Calculated properties

InSe, sheet, +1% biaxial strain in its plane by r²SCAN (remark: without LO-TO splitting) → maximum zone-center phonon frequency (no LO-TO splitting) 226 1/cm
C8 Si7 Sn1 (space group P3m1, #156) by GFN1-xTB (tight binding) (remark: without LO-TO splitting) → maximum zone-center phonon frequency (no LO-TO splitting) 870 1/cm
Al3 S1 Te2 (space group P$\bar{3}$m1, #164) by SevenNet-l3i5 (machine-learned potential) (remark: without LO-TO splitting) → maximum zone-center phonon frequency (no LO-TO splitting) 254 1/cm
Ge7 Si1 (space group P$\bar{4}$3m, #215), under biaxial strain of -2% in the (110) plane by GGA-PBEsol (remark: without LO-TO splitting) → maximum zone-center phonon frequency (no LO-TO splitting) 401 1/cm
rock-salt hafnium(IV) carbide (space group Fm$\bar{3}$m, #225) by GGA-PBEsol (remark: without LO-TO splitting) → maximum zone-center phonon frequency (no LO-TO splitting) 451 1/cm
calcium boride (CaB$_6$) (space group Pm$\bar{3}$m, #221), lattice fixed to that of LaB$_6$ by r²SCAN (remark: doubtful: differences from other cells or methods may come from unequal k-meshes, smearings or other settings; without LO-TO splitting) → maximum zone-center phonon frequency (no LO-TO splitting) 1253 1/cm [measured: CaB6 (Pm-3m): highest zone-centre phonon 1279 cm⁻¹ (powder, Raman at ambient pressure)]
chalcopyrite CuAlSe2 (space group I-42d), +1.5% biaxial strain in the (001) plane by GGA-PBEsol (remark: without LO-TO splitting) → maximum zone-center phonon frequency (no LO-TO splitting) 352 1/cm
Al3 As4 B1 (space group P$\bar{4}$m2, #115) by GGA-PBE (remark: without LO-TO splitting) → maximum zone-center phonon frequency (no LO-TO splitting) 561 1/cm
In4PAs3 (space group P-43m) by PET-OMat-S (machine-learned potential) (remark: without LO-TO splitting) → maximum zone-center phonon frequency (no LO-TO splitting) 278 1/cm
Ge1 O4 Ti1 (space group Cmmm, #65) by GGA-PBE (remark: without LO-TO splitting) → maximum zone-center phonon frequency (no LO-TO splitting) 772 1/cm
4H-germanium, +2.25% (10$\bar{1}$0) biaxial strain, out-of-plane dimension fixed by MACE-MPA-0 (machine-learned potential) (remark: without LO-TO splitting) → maximum zone-center phonon frequency (no LO-TO splitting) 260 1/cm [measured: Ge (Fd-3m): highest zone-centre phonon 300 cm⁻¹ (at room temperature, by Raman spectroscopy, on intrinsic Ge)]
In2CS (space group P3m1), +1% biaxial strain in the (0001) plane by GGA-PBEsol (remark: without LO-TO splitting) → maximum zone-center phonon frequency (no LO-TO splitting) 527 1/cm
trigonal Te (space group P3121), -0.75% biaxial strain in the (10-10) plane by GGA-PBEsol (remark: without LO-TO splitting) → maximum zone-center phonon frequency (no LO-TO splitting) 135 1/cm [measured: unstrained Te (trigonal, P3121): highest zone-centre phonon 140 cm⁻¹ (300 K, Raman scattering)]
In1 N2 Y1 (space group R$\bar{3}$m, #166) by GGA-PBEsol (remark: without LO-TO splitting) → maximum zone-center phonon frequency (no LO-TO splitting) 544 1/cm
Sc2GaAlO6 (space group P-6m2) by SevenNet-l3i5 (machine-learned potential) (remark: without LO-TO splitting) → maximum zone-center phonon frequency (no LO-TO splitting) 686 1/cm
NaAuTe (space group P63/mmc), +1% uniaxial strain along [0001], other dimensions held by GGA-PBE (remark: without LO-TO splitting) → maximum zone-center phonon frequency (no LO-TO splitting) 122 1/cm
Mg1 Se3 Zn2 (space group Imm2, #44) by GGA-PBEsol (remark: without LO-TO splitting) → maximum zone-center phonon frequency (no LO-TO splitting) 293 1/cm
diantimony tritelluride (Sb$_2$Te$_3$), two-dimensional structure, uniaxial Δa/a$_0$ = +0.8%, with a the shortest lattice vector by LDA (remark: without LO-TO splitting) → maximum zone-center phonon frequency (no LO-TO splitting) 182 1/cm
La4Y2O9 (space group R3), +1% biaxial strain in the (0001) plane, other dimensions held by MACE-MPA-0 (machine-learned potential) (remark: without LO-TO splitting) → maximum zone-center phonon frequency (no LO-TO splitting) 493 1/cm
C2 Hf1 Si1 (space group P3m1, #156) by PET-MAD-S 1.6 (machine-learned potential) (remark: without LO-TO splitting) → maximum zone-center phonon frequency (no LO-TO splitting) 913 1/cm
wurtzite CdSe (space group P63mc), +2% uniaxial strain along [0001] by SCAN (remark: doubtful: the differences between the cells may be largely numerical noise or rounding; without LO-TO splitting) → maximum zone-center phonon frequency (no LO-TO splitting) 185 1/cm
Ba1 Fe2 O6 Zr1 (space group P4/mmm, #123) by PET-OMat-S (machine-learned potential) (remark: without LO-TO splitting) → maximum zone-center phonon frequency (no LO-TO splitting) 773 1/cm
Pt1 Zn1 (space group P6$_3$/mmc, #194) by PET-OMAD-S (machine-learned potential) (remark: without LO-TO splitting) → maximum zone-center phonon frequency (no LO-TO splitting) 197 1/cm
Hg1 Te2 Zn1 (space group P3m1, #156), lattice fixed to that of CdZnTe$_2$ by GGA-PBEsol (remark: without LO-TO splitting) → maximum zone-center phonon frequency (no LO-TO splitting) 174 1/cm